Calculated properties

- BiSb3SeTe5 (Cm, No. 8), (010) face, d_slab = 4.3 Å: r²SCAN+D3(BJ) (remark: doubtful: it includes the strain energy of another functional's geometry) γ_surf 0.27 J/m2
- Al4P3As (Cm), (010) surface, 5.9 Å film: rSCAN ionization potential (IP) 5.78 eV
- HfZrSi2O8 (I-4m2, No. 119), neutral Hf-on-Si antisite (HfSi) (site 1 of 2), 36-atom cell, chemical potentials of the pure elements: DFT (PBE) (remark: doubtful) formation energy E_f 0.96 eV
- rutile-type iridium dioxide: DFT (PBE) atomic volume 10.9 Å³/atom; vs expt.: volume 10.68 Å³/atom (diffraction)
- ordered Sn0.5Si0.5O2 (C222_1, No. 20), (110) face, d_slab = 15.8 Å: DFT-LDA EA 6.17 eV
- RbLuOS (R3m, No. 160), (11-20) face, d_slab = 3.7 Å: DFT (PBE) mean nearest-neighbour distance 2.376 Å, height difference between the highest and lowest nuclei in the film 2.902 Å, minimum nearest-neighbour distance 2.056 Å
- In2Ga2P3Sb (Cmm2, No. 35), neutral In vacancy (VIn), 32 atoms per supercell: DFT (PBEsol) mean outward displacement of first-shell atoms from the defect site -0.406 Å, maximum atomic displacement in the host lattice 0.887 Å
- SnTiO4 (P312, No. 149): LDA+U (remark: doubtful: it relaxed to a cell whose proportions differ from the given one's by over 8%) electron effective mass 1.51 mₑ